crystal	space group	functional	result	experiment
HgMgTe2	R3m, no. 160	r2SCAN	density 5.757 g/cm³; mean distance to the nearest neighbour 2.813 Å; lattice constant a 4.624 Å; lattice constant c 22.44 Å; mean distance from the Mg site to its 4 nearest neighbours 2.803 Å	-
Ru2Cu3	R-3m, no. 166	PBEsol	density 10.46 g/cm³; mean distance to the nearest neighbour 2.531 Å; lattice constant a 2.628 Å; lattice constant c 31.26 Å; mean distance from the Ru site to its 12 nearest neighbours 2.619 Å	-
AuNi3Sn4	P2/m	PBEsol	density 9.767 g/cm³; mean distance to the nearest neighbour 2.550 Å; lattice constant a 5.117 Å; lattice constant b 4.006 Å; lattice constant c 7.032 Å; β of the conventional cell 90.81 °	-
CuS	Cccm, no. 66	PBEsol	density 4.567 g/cm³; mean distance to the nearest neighbour 2.265 Å; lattice constant a 4.831 Å; lattice constant b 4.854 Å; lattice constant c 5.929 Å; shortest distance from Cu to another atom 2.265 Å	CuS (P63/mmc): density 4.6 g/cm³ (288 to 298 K)
Bi2Ga2Al2Se9	Pbam	PBEsol	density 5.459 g/cm³; mean distance to the nearest neighbour 2.471 Å; lattice constant a 9.852 Å; lattice constant b 10.96 Å; lattice constant c 7.445 Å; mean distance from the Se site to its first shell of neighbours 2.554 Å	-
BiNbSe4	Cmmm	PBE	density 5.946 g/cm³; mean distance to the nearest neighbour 2.634 Å; lattice constant a 9.384 Å; lattice constant b 9.508 Å; lattice constant c 3.867 Å; mean distance from the Bi site to its 6 nearest neighbours 2.914 Å	-
Hf5CB4	R-3m	PBEsol	density 11.72 g/cm³; mean distance to the nearest neighbour 2.359 Å; lattice constant a 3.345 Å; lattice constant c 41.57 Å; mean distance from the B site to its 6 nearest neighbours 2.392 Å	-
Nb2O5	Pbam	PBE	density 3.550 g/cm³; mean distance to the nearest neighbour 1.855 Å; lattice constant a 5.728 Å; lattice constant b 12.11 Å; lattice constant c 3.585 Å; mean distance from the Nb site to its 5 nearest neighbours 1.938 Å	Nb2O5 (phase not stated): density 4.5 g/cm³
ScInO3	R3c	PBE	density 5.464 g/cm³; mean distance to the nearest neighbour 2.095 Å; lattice constant a 5.467 Å; lattice constant c 14.64 Å; mean distance from the Sc site to its 6 nearest neighbours 2.152 Å	-
K2PdF4	I4/mmm, no. 139	PBE	density 3.458 g/cm³; mean distance to the nearest neighbour 2.273 Å; lattice constant a 4.372 Å; lattice constant c 13.10 Å; mean distance from the Pd site to its 6 nearest neighbours 2.162 Å	-
double perovskite Ba2CoWO6	-	PBEsol	density 7.813 g/cm³; mean distance to the nearest neighbour 2.136 Å; lattice constant a 8.049 Å; mean distance from the Co site to its 6 nearest neighbours 2.085 Å	a = 8.108 Å (diffraction)
NiLi	Pm-3m	PBEsol	density 5.101 g/cm³; mean distance to the nearest neighbour 2.403 Å; lattice constant a 2.775 Å; mean distance from the Li site to its 8 nearest neighbours 2.403 Å	-